Simulation summary

compound, symmetry, case, method, remark, result, experiment
SnReO5, Amm2, -, PBEsol, -, largest spin moment on one atom 0.324 μB, -
InO6PSr2, #225, -, SevenNet-0 (machine-learned potential), without LO-TO splitting, highest zone-center phonon 867 cm⁻¹, -
GaHgInTe4, #82, -, r2SCAN, -, hole mass (harmonic mean over directions) 0.215 m_e; shear modulus (Hill average) 14.76 GPa; Young's modulus (Hill average) 37.54 GPa; elastic constant C11 39.83 GPa; elastic constant C12 16.57 GPa, -
Mg3ZnO4, Pm-3m, +3.6% shear strain between [001] and [110], rigid-ion Morse (force field), without LO-TO splitting, highest zone-center phonon 657 cm⁻¹, -
K3Ta2NbO9, P4/mmm, +6.75% shear strain between [100] and [001], PBE, -, electron effective mass 0.39 electron masses, -
tantalum mononitride, #194, -, PBEsol, -, volume 10.6 Å³ per atom, volume 9.89 Å³/atom (diffraction)
Si5Sn, #44, under 0.5 GPa pressure, optB86b-vdW, -, hole mass (harmonic mean over directions) 0.192 m_e, -
Ba3RuNiO7, I4mm, -, PBE+U, -, lattice constant a 3.972 Å; lattice constant c 22.65 Å, -
Co3Cr3Ge2, #187, -, r2SCAN, -, calculated band gap 0.00 eV, -
HfPtSe6Sn, #156, same cell size and shape as HfTiPtSe6, r2SCAN, -, density of states within about 0.2 eV of the Fermi level 0.083 states/eV per atom, -
CGe2Pb, #160, -1.6% biaxial strain parallel to (11-20), PET-MAD-S 1.6 (machine-learned potential), -, volume 20.5 Å³ per atom, -
wurtzite boron nitride, -, under uniaxial strain of +3% in the [11-20] direction, HSE06@PBE, -, calculated smallest direct gap 9.541 eV, "BN (hexagonal (layered), P63/mmc): smallest direct gap 6.42 eV (film, 300 K, photocurrent excitation spectroscopy)"
Ge3O8Zn5, #8, -, rVV10, -, formation energy -1.21 eV per atom, -
TlInSSe, P4/mmm, -, PBE, -, density of states within about 0.2 eV of the Fermi level 0.503 states/eV per atom; mean Fermi velocity 7.145 10⁵ m/s, -
silver chromium disulfide, #12, -, PBE, -, largest spin moment on one atom 2.477 μB, "AgCrS2 (R3m): ordered moment 2.66 μB (for Cr, at 1.5 K, by neutron diffraction, on a powder)"
CNTiV, #160, -, r2SCAN, -, density of states within about 0.2 eV of the Fermi level 0.387 states/eV per atom; mean Fermi velocity 4.606 10⁵ m/s, -